Task: estimate the HISS result for the point defect Sn(Zn) (site 1 of 2) in 4H-ZnS (25% Sn).
Answer: calculated widest band gap in the vicinity of the Fermi level 1.331 eV and calculated gap between the highest occupied and lowest unoccupied levels 1.331 eV
In the lab, undoped ZnS (4H, P63mc) shows a band gap of 3.85 eV.

Q: What does revTPSS give for the point defect La(Zr) (4-fold site) in Zr3GeO8 in I-42m, No. 121 (1 in 6)?
A: The calculated widest band gap in the vicinity of the Fermi level is 4.010 eV and the calculated gap between the highest occupied and lowest unoccupied levels is 0.000 eV.

Q: What does r2SCAN give for a neutral P-on-As antisite in Rb2AsP2 in Fmmm (50-atom cell)?
A: The calculated widest band gap in the vicinity of the Fermi level is 0.894 eV and the calculated gap between the highest occupied and lowest unoccupied levels is 0.894 eV.

Task: estimate the PBEsol result for the point defect P(S) (site 4 of 5) in MgZn5S5Se in R3m, No. 160 (1 in 20) (remark: doubtful: the moment doesn't fit the electron count, so bands are partly filled on this k-mesh).
Answer: calculated widest band gap in the vicinity of the Fermi level 1.422 eV and calculated gap between the highest occupied and lowest unoccupied levels 0.000 eV

Task: estimate the HSE06 result for ScOF in P41212, No. 92.
Answer: calculated widest band gap in the vicinity of the Fermi level 6.180 eV and calculated gap between the highest occupied and lowest unoccupied levels 6.180 eV

Q: What does HSE12s give for the point defect As(Te) (site 2 of 3) in MoTe2 in P-6m2, No. 187 (2.38% As)?
A: The calculated widest band gap in the vicinity of the Fermi level is 0.796 eV, the calculated gap between the highest occupied and lowest unoccupied levels is 0.293 eV, the total magnetization of the cell is 1 μ_B and the maximum spin magnetic moment on a single atom is 0.590 μ_B.
As measured, undoped MoTe2 (2H, P63/mmc) has a band gap of 0.86 eV (300 K, near-infrared transmission in diamond anvil cell).

Q: What does HSE06 give for the point defect Na(Ge) in kesterite Cu2ZnGeS4 in I-4, No. 82 (1 in 4)?
A: The calculated widest band gap in the vicinity of the Fermi level is 1.432 eV and the calculated gap between the highest occupied and lowest unoccupied levels is 0.000 eV.
Experiment gives undoped Cu2ZnGeS4 (I-4) a band gap of 2.11 eV (10 K, optical transmission).

Task: estimate the HSE06 result for ordered Ba0.5Sr0.5SeO4 in R-3, No. 148.
Answer: calculated widest band gap in the vicinity of the Fermi level 6.148 eV and calculated gap between the highest occupied and lowest unoccupied levels 6.148 eV

Q: What does SOGGA give for α-Si3N4?
A: The calculated widest band gap in the vicinity of the Fermi level is 4.479 eV and the calculated gap between the highest occupied and lowest unoccupied levels is 4.479 eV.
When it is measured, the optical gap is 5.6 eV (powder, diffuse reflectance edge).

Q: What does LDA give for ordered Cd0.625Zn0.375S0.875Se0.125 in P3m1, No. 156?
A: The calculated widest band gap in the vicinity of the Fermi level is 0.467 eV and the calculated gap between the highest occupied and lowest unoccupied levels is 0.467 eV.

Q: What does HSE06 give for a neutral O interstitial in Na2MoO4 in Fddd (28-atom cell)?
A: The calculated widest band gap in the vicinity of the Fermi level is 4.994 eV and the calculated gap between the highest occupied and lowest unoccupied levels is 4.994 eV.
Measurements on undoped Na2MoO4 (Fd-3m) find an optical gap of 4.57 eV (absorption edge from [F(R)hv]^2 plot, UV-Vis diffuse reflectance).

Q: What does BEEF-vdW give for the point defect Na(Mg) (next to 1 S and 3 Se) in ordered Mg0.5Cd0.5S0.5Se0.5 in Cm, No. 8 (1 in 8) (remark: doubtful: the moment doesn't fit the electron count, so bands are partly filled on this k-mesh)?
A: The calculated widest band gap in the vicinity of the Fermi level is 1.531 eV and the calculated gap between the highest occupied and lowest unoccupied levels is 0.000 eV.

Q: What does rev-vdW-DF2 give for the point defect V(Te) (q = 0) (site 1 of 5) in Sn2Ge5Se2Te5 in Cm, No. 8 (42-atom cell)?
A: The calculated widest band gap in the vicinity of the Fermi level is 0.461 eV and the calculated gap between the highest occupied and lowest unoccupied levels is 0.461 eV.

Task: estimate the LDA result for Sn substituting for As in Na3AlAs2 in Ibam (1 in 16).
Answer: calculated widest band gap in the vicinity of the Fermi level 0.438 eV and calculated gap between the highest occupied and lowest unoccupied levels 0.000 eV

Q: What does r²SCAN0 give for the point defect Vac(Ho) (q = 0) in zircon-type HoVO4 (36-atom cell)?
A: The calculated widest band gap in the vicinity of the Fermi level is 1.510 eV, the calculated gap between the highest occupied and lowest unoccupied levels is 1.209 eV, the total magnetization of the cell is 23 μ_B and the maximum spin magnetic moment on a single atom is 4.468 μ_B.
In the lab, undoped HoVO4 (I41/amd) shows a band gap of 3.79 eV (optical absorption).

Q: What does vdW-DF3-opt2 give for YWN3 in R3c, No. 161?
A: The calculated widest band gap in the vicinity of the Fermi level is 1.638 eV and the calculated gap between the highest occupied and lowest unoccupied levels is 1.638 eV.

Q: What does DD-PBE0 give for a neutral F vacancy (next to 1 V) in Rb2VF4 in I4/mmm (28-atom cell)?
A: The calculated widest band gap in the vicinity of the Fermi level is 3.188 eV, the calculated gap between the highest occupied and lowest unoccupied levels is 3.188 eV, the total magnetization of the cell is 1 μ_B and the maximum spin magnetic moment on a single atom is 2.532 μ_B.

Q: What does GW (G0W0@r²SCAN) give for S substituting for F (site 4 of 4) in Sr4Zn3F14 in P-62m (1 in 28)?
A: The calculated widest band gap in the vicinity of the Fermi level is 3.987 eV and the calculated gap between the highest occupied and lowest unoccupied levels is 3.799 eV.

Task: estimate the r²SCAN+D4 result for the point defect Se(C) in CuCNS in P63mc, No. 186 (1 in 8).
Answer: calculated widest band gap in the vicinity of the Fermi level 1.363 eV and calculated gap between the highest occupied and lowest unoccupied levels 0.393 eV
When undoped CuCNS (P63mc) is measured, the band gap is 3.6 eV.

Task: estimate the PBEsol+U+SOC result for the point defect B(Si) in In2Si2O7 in C2/m, No. 12 (1 in 8) (remark: doubtful).
Answer: calculated widest band gap in the vicinity of the Fermi level 2.193 eV

Task: estimate the HSE06 result for the point defect In(Ca) in antiperovskite Ca3SnO (1 in 21).
Answer: calculated widest band gap in the vicinity of the Fermi level 0.471 eV and calculated gap between the highest occupied and lowest unoccupied levels 0.000 eV

Q: What does PBEsol give for the point defect N(O) (next to 1 Si) in ordered Sn0.25Ge0.25Si0.5O2 in P-4, No. 81 (1 in 16)?
A: The calculated widest band gap in the vicinity of the Fermi level is 2.070 eV and the calculated gap between the highest occupied and lowest unoccupied levels is 0.964 eV.

Q: What does r²SCAN+rVV10 give for the point defect Mn(Ag) in chalcopyrite AgInTe2 (1 in 8) (remark: doubtful: the moment doesn't fit the electron count, so bands are partly filled on this k-mesh)?
A: The calculated widest band gap in the vicinity of the Fermi level is 0.499 eV and the calculated gap between the highest occupied and lowest unoccupied levels is 0.000 eV.
As measured, undoped AgInTe2 (I-42d) has a band gap of 0.96 eV.

Q: What does PBEsol give for the point defect V(Se) (q = 0) (site 3 of 3) in PdSe6Cl2 in P21/c, No. 14 (36-atom cell)?
A: The calculated widest band gap in the vicinity of the Fermi level is 0.713 eV and the calculated gap between the highest occupied and lowest unoccupied levels is 0.713 eV.